Computed values

With DFT (PBEsol), we obtain for the In₃NPAs(100) surface (Imm2, No. 44) (8.0 Å film) a nearest-neighbor distance averaged over all atoms of 2.349 Å, a slab thickness between the outermost nuclei of 6.667 Å and a shortest interatomic contact of 2.128 Å.

With DFT (r2SCAN), we obtain for Na₄SeSO₈ (F222, No. 22) an enthalpy of formation of -1.73 eV atom⁻¹.

With DFT (PBE), we obtain for HfZr₂N₃ (P3̄m1, No. 164) a DOS within ~0.4 eV of E_F of 0.316 states/eV per atom, a Hill shear modulus of 155.4 GPa, a modulus of elasticity (Hill average) of 387.1 GPa, a second-order elastic constant C11 of 451.5 GPa, a second-order elastic constant C12 of 139.4 GPa and a second-order elastic constant C13 of 170.0 GPa.

With DFT (LDA), we obtain for lanthanum ferrite (Pm3̄m, No. 221) a calculated bandgap of 0.00 eV.

With GW (G0W0 from PBE), we obtain for MgSiO3 (R32) a calculated bandgap of 7.53 eV. Measurements on MgSiO3 (enstatite, Pbca) find a band gap of 8.8 eV (300 K, normal-incidence specular reflectance).

With DFT (PBEsol), we obtain for LaRu₂P₂ (I4/mmm, No. 139) a cell volume per atom of 17.1 A^3/atom.

Calculations on MoSn₃S₈ (R3̄m, No. 166) with PW91 yield a DOS within ~0.4 eV of E_F of 0.484 states/eV per atom.

Calculations on an isolated sheet of ordered GaSe₀.₅S₀.₅ (P3̄m1, No. 164) (1 layer) with r2SCAN+D3(BJ) (remark: doubtful) yield an E_vac − E_VBM of 6.48 eV.

Calculations on the antifluorite lithium selenide(111) surface (17.4 Å film) with r2SCAN+SOC yield an E_vac − E_VBM of 4.63 eV.

With DFT (PBEsol), we obtain for the (100) surface of LaTeF (P4/nmm) (10.6 Å film) a nearest-neighbor distance averaged over all atoms of 2.652 Å, a slab thickness between the outermost nuclei of 11.37 Å and a shortest interatomic contact of 2.354 Å.

With HSE06@PBE, we obtain for the (11-20) surface of In3P2As (P3m1) (4.2 Å film) an electron affinity χ of 3.33 eV.

Calculations on the neutral point defect Nbᵢ in Ti₃NbAl₂C₂ (P3m1, No. 156) (32-atom cell) with DFT (PBE) yield a DOS within ~0.4 eV of E_F of 0.477 states/eV per atom.

Calculations on the neutral point defect Va_Ge (site 2 of 2) in ordered Ge₁.₅Si₁.₅N₄ (C2, No. 5) (28-atom cell) with DFT (PBEsol) yield an average displacement of first-nearest-neighbor atoms away from the defect site of 0.000 Å and a largest displacement of a host atom of 0.093 Å.

Calculations on the palladium disulfide(010) surface (Pbca, No. 61) (8.4 Å film) with WC yield a γ_surf of 0.70 J/m².

With rVV10, we obtain for a neutral S vacancy in WMoSSe3 (P3m1) (24-atom cell, from the pure elements) an E_f of 3.36 eV.

Calculations on a neutral Sc vacancy in rock-salt ScN (Fm-3m) (32-atom cell, N-rich) with PET-MAD-S 1.6 (machine-learned potential) yield an E_f of 4.32 eV.

With DFT (PBE), we obtain for Pb₂TiSnO₆ (R3m, No. 160) a calculated bandgap of 2.56 eV.

Calculations on In3Se2S (Cm) with r2SCAN+D3(BJ) yield a cell volume per atom of 28.5 A^3/atom.

With DFT (LDA), we obtain for the ordered Cd₀.₈Zn₀.₂Te(100) surface (Imm2, No. 44) (6.9 Å film) (remark: doubtful: it includes the strain energy of another functional's geometry) a γ_surf of 0.42 J/m².

With DFT (PBEsol), we obtain for V₄Fe₄BiSb₃ (P4̄3m, No. 215) an incompressibility of 173 GPa.

With HSE06@PBE, we obtain for the (010) surface of Zn4S2SeTe (Cm) (6.1 Å film) an electron affinity χ of 3.39 eV.

With DFT (PBEsol), we obtain for the (11-20) surface of ScAlO3 (R3c) (5.1 Å film) an electron affinity χ of 2.75 eV.

Calculations on TiNbB2 (Amm2) with DFT (r2SCAN) yield a DOS within ~0.4 eV of E_F of 0.377 states/eV per atom.

Calculations on Pt₃Li₃ZnGe (Pmm2, No. 25) with DFT (LDA) yield a DOS within ~0.4 eV of E_F of 0.384 states/eV per atom.

With DFT (PBEsol), we obtain for the point defect Br_Se (site 1 of 4) in ordered Ta₀.₅Nb₀.₅SSe (P3m1, No. 156) (8.33% Br) (remark: doubtful) a DOS within ~0.4 eV of E_F of 0.650 states/eV per atom.

Calculations on the wurtzite gallium phosphide(101̄0) surface (P6₃mc, No. 186) (16.6 Å film) with HSE06@PBE yield a calculated bandgap of 2.07 eV. In the lab, GaP (P63mc) shows a band gap of 2.19 eV (nanostructure, film, 10 K, photoluminescence excitation).

Calculations on the neutral point defect Nᵢ in zinc-blende yttrium nitride (32-atom cell) with DFT (PBE) yield a total magnetization of the cell of 1 μ_B and a largest local magnetic moment (spin contribution) of 0.230 μ_B.

Calculations on Cd substituting for Ga (next to 1 Ga and 3 Se) in Ga2TeSe (R3m) (1 in 14) with PBE+D3(BJ) yield a cell parameter a of 3.967 Å, a c lattice constant of 23.94 Å, an average distance from the dopant site to its 4 nearest neighbors of 2.653 Å and a per-atom volume change ΔV/V_0 of -0.323 %.

With DFT (r2SCAN), we obtain for SrPd₂Ge₂ (Fmmm, No. 69) a calculated bandgap of 0.00 eV. When SrPd2Ge2 (I4/mmm) is measured, the band gap is 0 eV (a metal, no gap).

Calculations on the neutral point defect Va_N in zinc-blende aluminum nitride (54-atom cell) with DFT (PBE) yield a total magnetization of the cell of 0.948 μ_B and a largest local magnetic moment (spin contribution) of 0.011 μ_B.

With DFT (LDA), we obtain for the WC-type molybdenum phosphide(112̄0) surface (8.1 Å film) a workfunction of 4.83 eV.

With PBE+D3(BJ), we obtain for ordered Bi₂Se₀.₅Te₂.₅ (P2/m, No. 10) a cell volume per atom of 32.8 A^3/atom.